First-principles data

tetragonal La$_{4}$Bi$_{2}$MgO$_{4}$ (I4/mmm, tetragonal)
functional: HSE06 hybrid DFT
calculated smallest direct gap: 0.59 eV

trigonal Hf$_{2}$CS$_{2}$ (P$\bar{3}$m1, trigonal)
functional: r2SCAN meta-GGA
ΔE$_{f}$: -1.41 eV per atom

monoclinic CaNdAlTiO$_{6}$ (Pc, monoclinic)
functional: r2SCAN meta-GGA
remark: 4f moments left out
magnetic moment: 0.00 μ_B/atom

monoclinic CuGeO$_{3}$ (C2/m, monoclinic)
functional: r2SCAN+U+rVV10
volume: 11.3 Å³ per atom
measured: CuGeO3 (Pmma): volume = 11.98 Å³/atom (diffraction)

triclinic Na$_{4}$TeO$_{5}$ (P$\bar{1}$, triclinic)
functional: r2SCAN meta-GGA
ΔE$_{f}$: -1.70 eV per atom

BaNb2O6 (P-1)
functional: r2SCAN meta-GGA
ΔE$_{f}$: -3.08 eV per atom

tetragonal Sc$_{2}$Hf$_{4}$Pd$_{16}$Si$_{7}$ (P4/mmm, tetragonal)
functional: DFT-LDA
ΔE$_{f}$: -0.90 eV per atom

monoclinic Se$_{5}$S (C2, monoclinic)
functional: r2SCAN meta-GGA
crystal density: 4.09 g cm⁻³
decomposition energy ΔE$_{d}$ (compound minus competing phases): 18 meV atom⁻¹
E$_{coh}$: 2.58 eV per atom

Mg2SnSiN4 (Pc)
functional: HSE06 hybrid DFT
calculated E$_{g}$: 3.63 eV

trigonal ZnBeSe$_{2}$ (P3m1, trigonal)
functional: r2SCAN meta-GGA
volume: 20.0 Å³ per atom

monoclinic Ni$_{3}$Cr$_{4}$O$_{9}$ (C2/c, monoclinic)
functional: r2SCAN meta-GGA
maximum local moment m$_{max}$: 2.38 Bohr magnetons
saturation magnetization: 0.00 T
E(lowest non-FM order) − E(FM): -47 meV per magnetic atom

monoclinic Pt$_{3}$Ge (C2/m, monoclinic), (110) face, slab: large
functional: r2SCAN meta-GGA
DFT-r2SCAN adsorption energy of atomic oxygen: 1.27 eV
*OH adsorption energy ΔE from r2SCAN: 0.26 eV
r2SCAN adsorption energy of O relative to that of OH: 1.00 eV